DFT results

crystal, space group, case, functional, result, observed
CsCl-type VRu, -, "ε_[111] = +1.5%, uniaxial", HISS, V/N 13.0 Å3/atom, unstrained VRu (Pm-3m): volume 13.37 Å³/atom (diffraction)
PtNi5, No. 187, "(0001) biaxial strain, ε = +1.5%", HSEsol, theoretical bandgap energy 0.00 eV, -
Cr2InB2, No. 65, -, r2SCAN, heat of formation -0.06 eV per atom, -
VAu, No. 123, -, r2SCAN+SOC, heat of formation 0.02 eV per atom, -